Simulation summary

Formula	Space group	System	Method	Remark	Result	lab value
karrooite (magnesium dititanate)	-	-	GFN1-xTB (tight binding)	-	reciprocal of the direction-averaged inverse hole effective mass 0.765 m_e	-
Cu2PbS4Zn	Pmn2_1	-	PET-OMat-S (machine-learned potential)	-	cell volume per atom 21.1 A^3/atom	-
W2TeSe3	-	sheet	PBEsol	-	reciprocal of the direction-averaged inverse hole effective mass 0.470 m_e	-
S4SnZr	Imma	-	MACE-MPA-0 (machine-learned potential)	-	formation energy per atom -0.92 eV atom⁻¹	-
rock-salt barium telluride	Fm-3m	-2.4% uniaxial strain parallel to [001]	PET-OMat-S (machine-learned potential)	-	cell volume per atom 43.8 A^3/atom	unstrained BaTe (Fm-3m): volume 42.62 Å³/atom (diffraction)
BaMn2O6Sr	P-6m2	spin polarization neglected	PBE	-	cell volume per atom 13.0 A^3/atom	-
HgMn4Pb	P-6m2	-1.2% isotropic strain within the (10-10) plane	SevenNet-0 (machine-learned potential)	-	cell volume per atom 18.0 A^3/atom	-
SrTiNi2Zn	Amm2	-	optB86b-vdW	doubtful: it includes the strain energy of another functional's geometry	formation energy per atom -0.04 eV atom⁻¹	-
GeF2	P212121	-	rev-vdW-DF2	-	CBM effective mass 1.22 m_e	-
GaNiO3	R-3	-	PBE	not the ground state; doubtful: the run may have ended in a false, metastable or unconverged electronic or spin state	net magnetic moment μ 0.00 μ_B/atom	-
TaNbTe4	P-6m2	+2% biaxial strain in the (0001) plane	rev-vdW-DF2	doubtful	strain energy 7.678 meV per atom	-
lead metaantimonate	R-3m	-	PET-OMat-S (machine-learned potential)	-	cell volume per atom 13.5 A^3/atom	PbSb2O6 (P-31m): volume 14.49 Å³/atom (diffraction)
ordered Sn0.25Si0.25Ge0.5	P-4m2	+3.6% strain along [001], no Poisson relaxation	r2SCAN	doubtful: the gap is so narrow that the bands may be crossed or inverted	theoretical minimum direct band gap 0.081 eV	-
GeSi2C2Sn	P3m1	-	rSCAN	doubtful: it includes the strain energy of another functional's geometry	formation energy per atom 0.11 eV atom⁻¹	-
rock-salt CaO	Fm-3m	-	PBE0	-	theoretical minimum direct band gap 6.827 eV	smallest direct gap 7.08 eV (assigned to Γ though others put the least direct gap at X, at an unstated temperature)
CdMg2O4Zn	P4/mmm	pressure: 3 GPa	PBEsol	-	frequency of the lowest Γ-point optical mode (negative values denote imaginary frequencies) 111.5 cm^-1	-
Be12Hf	I4/mmm	-	PET-OMat-S (machine-learned potential)	-	frequency of the lowest Γ-point optical mode (negative values denote imaginary frequencies) 230.4 cm^-1	-
hexagonal GST-147	-	+1% strain along [0001], no Poisson relaxation	rev-vdW-DF2	-	average nearest-neighbor distance ⟨d_NN⟩ 3.036 Å; shortest center-to-vertex distance in the Sb coordination polyhedron 3.026 Å; longest Sb bond length in the first coordination shell 3.202 Å	-
alpha-strontium disilicide	-	-	PET-OMat-S (machine-learned potential)	-	G_H 29.92 GPa; polycrystalline Young's modulus (Hill) 76.70 GPa; total energy with respect to the P4332 structure 0.01 meV per atom; Poisson's ratio (Voigt–Reuss–Hill average) 0.282; isotropic aggregate V_P 5.394 km/s; transverse sound velocity v_t of the polycrystalline aggregate 2.974 km/s	-
Ge8SSe4Te3	Pm	+1.5% uniaxial strain parallel to [010]	rev-vdW-DF2	-	longest Ge bond length in the first coordination shell 3.113 Å; mean transverse strain ε_trans -0.535 %	-
zinc-blende beryllium oxide	-	-	HSE06	-	theoretical minimum direct band gap 9.320 eV	BeO (P63mc): band gap 10.6 eV
Ge2Si	Imm2	at 8 GPa	PBEsol	-	cell volume per atom 19.9 A^3/atom	-
AlB2-type tantalum diboride	P6/mmm	-	rSCAN	-	density of states within about 0.2 eV of the Fermi energy 0.319 states/eV per atom; average v_F 9.088 10⁵ m/s	-
Ni2Au2In3Sn3	P3m1	+1.6% biaxial strain in the (10-10) plane	PBE	-	density of states within about 0.2 eV of the Fermi energy 0.340 states/eV per atom	-
Ge3PbSi2	C222_1	-	r2SCAN	doubtful: it includes the strain energy of another functional's geometry	formation energy per atom 0.15 eV atom⁻¹	-
lead selenide	-	nanosheet, biaxial strain ε_∥ = +2.4%	PBEsol	-	VBM depth below vacuum 4.69 eV	-
ordered In0.5Ga0.5S	P-6m2	-	optB88-vdW	-	single-crystal elastic constant C13 15.90 GPa; single-crystal elastic constant C33 43.96 GPa; single-crystal elastic constant C44 13.59 GPa; Poisson's ratio (Voigt–Reuss–Hill average) 0.258	-
In3P2Sb	P3m1	+2% isotropic strain within the (0001) plane	r2SCAN	-	strain energy 8.002 meV per atom; mean in-plane normal stress in the tension-positive convention 2.207 GPa	-
CdCl5Cs3	I4/mcm	-	r2SCAN	-	theoretical minimum direct band gap 4.108 eV	-
TiRuIrAl	P4mm	+2.4% biaxial strain in the (110) plane	MACE-MPA-0 (machine-learned potential)	-	strain energy 20.47 meV per atom; mean in-plane normal stress in the tension-positive convention 9.025 GPa	-
lithium iron phosphate	I-4	-	PET-OMat-S (machine-learned potential)	-	total energy with respect to the Pnma structure 64.94 meV per atom	-
GeO6SiTi	P2	-1% uniaxial strain parallel to [010]	PBEsol	-	strain energy 0.325 meV per atom; tension-positive uniaxial stress -0.581 GPa	-